Computed values

Formula; Space group; Theory; Remark; Cell volume per atom [Å³/atom]; measured
Ag2 Ga1 In1 Se4; #82; SevenNet-0 (machine-learned potential); -; 27.4; -
C3 Ge2 Si3; #156; PBE; -; 14.1; -
Hf2TiZrO8; Amm2; PBEsol; -; 10.7; -
Ga3 In1 Se8 Tl4; #111; r2SCAN; -; 27.3; -
Ca1 Cr4 S8 Zn1; #216; PBE; -; 19.6; -
thortveitite-type In2Ge2O7; C2/m; MACE-MPA-0 (machine-learned potential); -; 13.5; volume = 12.54 Å³/atom (diffraction)
Se1 Sn2 Te1; #166; PBE; -; 30.7; -
B1 N1; #187; LDA; -; 8.6; B1 N1 (F-43m): volume = 5.91 Å³/atom (diffraction)
C6 Nb3 Ta1 V2; #12; PBE; -; 10.6; -
K1 Nb1 S2; #194; PBEsol; -; 19.5; volume = 19.65 Å³/atom (diffraction)
Ga2 O4 Pb1; #40; PBEsol; -; 15.1; volume = 15.07 Å³/atom (diffraction)
Cu1 Ga1 Sb2 Se5; #156; PBE+D3(BJ); -; 22.3; -
Cd1 Mg2 S4 Zn1; #6; MACE-MPA-0 (machine-learned potential); -; 23.1; -
Mo1 S4 W1; #59; PET-OMat-S+D3(BJ) (machine-learned potential); -; 17.6; -
Al3 As3 Ga3 P1 Sb2; #157; PBEsol; -; 24.1; -
Mo2 O12 Te1 W1; #107; PBE; -; 14.0; -
Ge2Se3S; C2; PET-OMat-S (machine-learned potential); -; 28.9; -
Al1 Ga3 P1 Sb3; #6; PET-OMAD-S (machine-learned potential); -; 26.4; -
C1 N2 Nb2 Ta4; #1; r2SCAN; -; 13.5; -
Al4 As3 Sb1; #215; GFN1-xTB (tight binding); -; 22.6; -
Al1 Mg1 Pt2; #4; PBEsol; -; 15.1; -
Ag1 Ga1 S1 Se1; #24; MACE-MPA-0 (machine-learned potential); -; 23.9; -
cubic LaAlO3; #221; PET-OMat-S (machine-learned potential); -; 11.1; volume = 11.11 Å³/atom (diffraction)
Ga1 Te1; #160; PBE+D3(BJ); -; 29.8; Ga1 Te1 (C2/m): volume = 29.94 Å³/atom (diffraction)
4H-PbI2; -; PET-MAD-S 1.6+D3(BJ) (machine-learned potential); -; 42.7; volume = 41.84 Å³/atom (diffraction)
Fe2 Ge2 La1; #139; PBEsol; -; 16.8; -
Cr1 O12 Te3; #25; PBE; doubtful; 13.7; -
Ge1 Te4 Zr1; #36; PET-OMat-S+D3(BJ) (machine-learned potential); -; 28.2; volume = 29.04 Å³/atom (150 K, diffraction)
Mo1 S4 Sn1; #8; PBE+D3(BJ); -; 19.5; -
Al4SbAs2P; P-42m; r2SCAN; -; 23.8; -
PdCoNi5AgIn4; Pmm2; r2SCAN; doubtful; 16.6; -
La1 Nb2 O8 Sc1; #5; LDA; -; 11.8; -